First-principles data

MACE-MPA-0+D3(BJ) (machine-learned potential) gives Hf₃Zr₂S₃Se₇ (P3m1) a VRH shear modulus G of 24.22 GPa, a Young's modulus (Voigt–Reuss–Hill average) of 58.13 GPa, a C11 of 120.9 GPa, a C12 of 18.03 GPa, a C13 of 5.57 GPa and a C33 of 37.84 GPa.

HSE06@PBE gives BiSbSe₃ (Cc) (biaxially strained by +1% in the (100) plane) a computed minimum direct band gap of 1.593 eV.

PBE+D3(BJ) predicts that Ga₆Al₂NP₇ (Pm) (biaxially strained by -1.6% in the (100) plane) has a computed E_gap of 0.7 eV.

GW (G0W0@PBE) predicts that ordered Cs₀.₅K₀.₅I (P3̄m1) has a computed minimum direct band gap of 5.754 eV.

DFT (LDA) predicts that TlO₄Cl (F4̄3m) (biaxially strained by +1.5% in the (110) plane) (remark: doubtful) has an electron effective mass m* of 0.73 m0.

DFT-PBE gives ordered W₀.₅Mo₀.₅S₂ (P2₁/m) (remark: doubtful: the average over energy may be far from the value at the Fermi level itself, and can even change the other way) a D(E) averaged from about 0.4 eV below to about 0.4 eV above EF of 0.308 states/eV per atom.

DFT-PBE predicts that a nanosheet of TiSnSSe₃ (εxx = +2%, other strain components zero, x ∥ shortest lattice vector) has an E_vac − EF of 5.7 eV.

MACE-MPA-0 (machine-learned potential) predicts that Mn₂Fe₃Ni₅ intermetallic (P2/m) has a bulk modulus of 153 GPa.

revTPSS gives cesium niobium fluoride (Cs₂NbF₆) (P3̄m1) (remark: doubtful: it includes the strain energy of another functional's geometry) a heat of formation of -2.9 eV atom⁻¹.

DFT-PBEsol gives AlBN₂ (P3m1) (under 16 GPa pressure) (remark: without LO-TO splitting) a maximum zone-center phonon frequency (no LO-TO splitting) of 1074 cm^-1.

DFT-PBE predicts that infinite-layer CaCoO₂ (P4/mmm) (+2% [100] uniaxial strain) has a volume of 12 Å³ per atom.

r2SCANh gives anti-Ruddlesden-Popper Sr₄Sb₂O (I4/mmm) a computed minimum direct band gap of 1.959 eV.

MACE-MPA-0 (machine-learned potential) predicts that gallium aluminum nitride (Ga₂AlN₃) (P6₃mc) (biaxially strained by -3% in the (101̄0) plane) has a volume of 11 Å³ per atom.

DFT-PBE gives K2WF4Cl2 (P4/mmm) a D(E) averaged from about 0.2 eV below to about 0.2 eV above EF of 0.902 states/eV per atom.

DFT (LDA) predicts that Fe (I4/mmm) has a D(E) averaged from about 0.4 eV below to about 0.4 eV above EF of 1.416 states/eV per atom and a maximum local spin moment of 1.309 Bohr magnetons. As measured, Fe (fcc, Fm-3m) has an ordered moment of 0.7 μB (for Fe, metastable fcc phase).

DFT-PBEsol predicts that NiSi (F-43m) (at 12 GPa) has a volume of 15 Å³ per atom. In the lab, NiSi (Pnma) at ambient pressure shows a volume of 12.09 Å³/atom (diffraction).

rev-vdW-DF2 gives zirconium titanium molybdenum telluride (Zr₂TiMoTe₈) (P2/m) a heat of formation of -0.6 eV atom⁻¹.

DFT-PBEsol gives titanium tungsten oxide (TiWO₅) (I4mm) (under 20 GPa pressure) an a-axis lattice constant of 5.115 Å, a unit-cell parameter c of 7.565 Å, a ρ_calc of 5.231 g cm⁻³, a mean nearest-neighbor separation of 1.789 Å and a mean distance between the titanium site and the 5 closest atoms of 1.821 Å.

HSEsol predicts that a nanosheet of ordered W₀.₅Mo₀.₅Se₂ has an ionisation energy of 5.7 eV.

optB88-vdW predicts that lithium copper chloride (LiCuCl₂) (P4/mmm) has an electron effective mass m* of 0.30 m0.

DFT (LDA) gives bismuth selenide (Bi₂Se₃) (Immm) (remark: doubtful) a D(E) averaged from about 0.2 eV below to about 0.2 eV above EF of 0.569 states/eV per atom.

PBE+U predicts that Gd₄EuGeSi₂ (I4/mcm) has a volume of 26 Å³ per atom.

SCAN predicts that HfW3Mo2N6 (C2/m) has a D(E) averaged from about 0.4 eV below to about 0.4 eV above EF of 0.355 states/eV per atom.

optB88-vdW gives sodium arsenide (Na₃As) (Fm3̄m) (-1.5% strain along [110], no Poisson relaxation) (remark: without LO-TO splitting) a maximum zone-center phonon frequency (no LO-TO splitting) of 199 cm^-1.

MACE-MPA-0 (machine-learned potential) gives zinc scandium oxide (Zn₂Sc₂O₅) (P6₃/mmc) a volume of 13 Å³ per atom.

PET-MAD-S 1.6 (machine-learned potential) gives yttrium thallium arsenide (Y₂TlAs₃) (P6̄m2) (remark: without LO-TO splitting) a maximum zone-center phonon frequency (no LO-TO splitting) of 193 cm^-1.

PBEsol+SOC predicts that PdNi₃Sn₄ intermetallic (Pm) (biaxially strained by +3% in the (100) plane) has a D(E) averaged from about 0.2 eV below to about 0.2 eV above EF of 0.366 states/eV per atom.

DFT-PBEsol predicts that titanium niobium aluminum carbide (TiNbAlC) (P3̄m1) has a D(E) averaged from about 0.4 eV below to about 0.4 eV above EF of 0.360 states/eV per atom.

HSE06@PBE predicts that Mg4SnSiO8 (P3m1) (+1.5% uniaxial strain along [0001], other dimensions held) has a computed minimum direct band gap of 4.614 eV.

DFT-PBE predicts that HgZnSSe (Pmm2) (remark: doubtful: the gap is so narrow that the bands may be crossed or inverted) has a computed E_gap of 0.0 eV.

HSE06@PBE gives a nanosheet of MgH₂O₂ a CBM depth below vacuum of 1.0 eV.

DFT (LDA) predicts that RuSi (P63/mmc) (started as NiAs type) has a heat of formation of -0.4 eV atom⁻¹. Experimentally, RuSi (phase not stated) has a formation enthalpy of -0.43581 eV/atom.